| Crystal | Symmetry | Case | Method | Remark | Result | experimental value |
|---|---|---|---|---|---|---|
| A15 Mo₃Si | - | bismuth at the silicon position (Bi(Si)), 1 of 8 replaced | DFT (PBE) | - | density of states within about 0.4 eV of the Fermi energy 0.521 states/eV per atom | - |
| HfSSe | - | neutral sulfur monovacancy (V(S)) in a sheet, 36 atoms/cell | WC | doubtful | work function Φ 4.72 eV | - |
| BN | - | freestanding sheet | DFT (PBE) | - | mean in-plane stiffness (2D Young's modulus) 275.2 N/m | - |
| CoGa3 | P42/mnm | - | DFT (PBE) | - | density of states within about 0.4 eV of the Fermi energy 0.389 states/eV per atom | - |
| rhombohedral TaSi₄C₅ | R3m, no. 160 | neutral carbon monovacancy (V(C)) (site 2 of 5), 40 atoms/cell | GFN1-xTB (tight binding) | - | density of states within about 0.4 eV of the Fermi energy 0.210 states/eV per atom | - |
| monoclinic ZrO₂ | - | - | DFT (r2SCAN) | - | enthalpy of formation -3.75 eV atom⁻¹ | formation enthalpy = -1101 kJ/mol, or -3.802 eV per atom (at 298.15 K) |
| rhombohedral AgCuAl | R3m, no. 160 | - | DFT (PBE) | - | atomic volume 15.2 A^3/atom | - |
| W4Ta3Mo | Pm | - | DFT (PBE) | - | atomic volume 17.2 A^3/atom | - |
| trigonal PtHgSi₂ | P-3m1, no. 164 | - | DFT (LDA) | - | unit-cell edge length a 3.941 Å; c-axis lattice parameter 5.433 Å; density ρ 10.27 g cm⁻³; mean nearest-neighbour distance 2.521 Å; average distance from Hg to its 8 nearest neighbors 2.852 Å | - |
| monoclinic Zn₁₆Ga₂Se₃S₆Te₉ | Cm, no. 8 | far configuration | DFT (PBEsol) | - | unit-cell edge length a 15.08 Å; unit cell dimension b 12.42 Å; c-axis lattice parameter 9.740 Å; shortest Ga···Ga pair distance d_min 5.286 Å | - |
| orthorhombic NaGeNO | Pca2₁, no. 29 | (100) surface plane, slab thickness = 14.0 Å | DFT (PBE) | doubtful: it includes the strain energy of another functional's geometry | surface energy 0.97 J/m² | - |
| Ge2TeSe | Pm | - | DFT (r2SCAN) | doubtful | calculated energy band gap 0.18 eV | - |